formula; space group; system; functional; remark; result; observed
rhombohedral Se1 Zn1; R3m; (11-20) surface plane, 8.0 Å slab; r2SCAN; -; E_vac − E_VBM 6.08 eV; Se1 Zn1 (phase not stated): ionisation energy = 6.82 eV (photothreshold)
tetragonal Ag1 Ir1 Ru6; P4/mmm; -; optPBE-vdW; -; mean density of states in a window of roughly ±0.4 eV centred on EF 1.196 states/eV per atom; -
orthorhombic Al1 Li1 Se2; Pna21; (010) surface plane, 8.3 Å slab; HSE06; -; calculated direct gap Eg,dir 3.944 eV; bulk Al1 Li1 Se2 (Pna21): band gap = 3.6 eV (powder, optical band gap)
tetragonal ordered MgSn0.5Si0.5As2; I-4; (100) surface plane, 6.0 Å slab; HSE06; -; calculated direct gap Eg,dir 1.842 eV; -
hexagonal C1 N4 Nb3 Ta2; P-6m2; substitutional vanadium impurity at the Nb site (site 2 of 2), 1-in-12 replacement; r²SCAN+rVV10; -; substitution energy E_sub 0.46 eV; -
TiWNi2Si2; P21/m; Cu substituting for Ni (site 2 of 2), 1 in 8; optB86b-vdW; -; mean density of states in a window of roughly ±0.4 eV centred on EF 0.597 states/eV per atom; -
tetragonal ordered Co2FeSi0.75Ge0.25; P4/mmm; -; MS-PBEl; doubtful: it includes the strain energy of another functional's geometry; mixing energy relative to Co2FeSi and Co2FeGe in the Pm-3m structure 2.197 meV atom⁻¹; -
rhombohedral Al6 Cu7; R-3m; -; r2SCAN; -; atomic volume 13.2 Å^3/atom; -
rhombohedral Br1 F6 Rb1; R-3m; (11-20) surface plane, 7.8 Å slab; r2SCAN; -; calculated direct gap Eg,dir 4.155 eV; -
rock-salt YSb; Fm-3m; -; PBEsol; -; bulk modulus 66 GPa; bulk modulus = 58 GPa
trigonal Nb2 Ta6 Ti1; P-3m1; (10-10) surface plane, 8.0 Å slab; PET-OMAD-S (machine-learned potential); -; surface energy σ 2.54 J m-2; -
hexagonal Ni2 Si1; P-62m; substitutional As impurity at the Si site (As(Si)) (11-fold site), 1-in-9 replacement; PBEsol; doubtful: the average over energy may be far from the value at the Fermi level itself, and can even change the other way; mean density of states in a window of roughly ±0.4 eV centred on EF 0.357 states/eV per atom; -
Ba2 Sr2 Zn1; -; (001)-cut slab, ~13 Å thick, indexed on the ordered crystal's axes, outermost Sr replaced by Ca; HSE06; -; calculated Eg 0.00 eV; -
tetragonal In1 Pt1 Rh2; I4/mmm; -; HISS; -; "mean density of states in a window of roughly ±0.2 eV centred on EF 0.892 states/eV per atom; mean Fermi speed 3.317 10⁵ m/s"; -
CaNiCuSi2; I-4m2; neutral Ca vacancy, 25-atom cell; HISS; -; mean density of states in a window of roughly ±0.4 eV centred on EF 0.363 states/eV per atom; -
tetragonal Mn3 Pd12 Sb1; P4/mmm; -; PBEsol+DMFT; -; "highest long-lived on-site d-electron moment in the paramagnetic (PM) phase 4.110 μ_B; maximum equal-time d-shell moment 4.191 μ_B"; -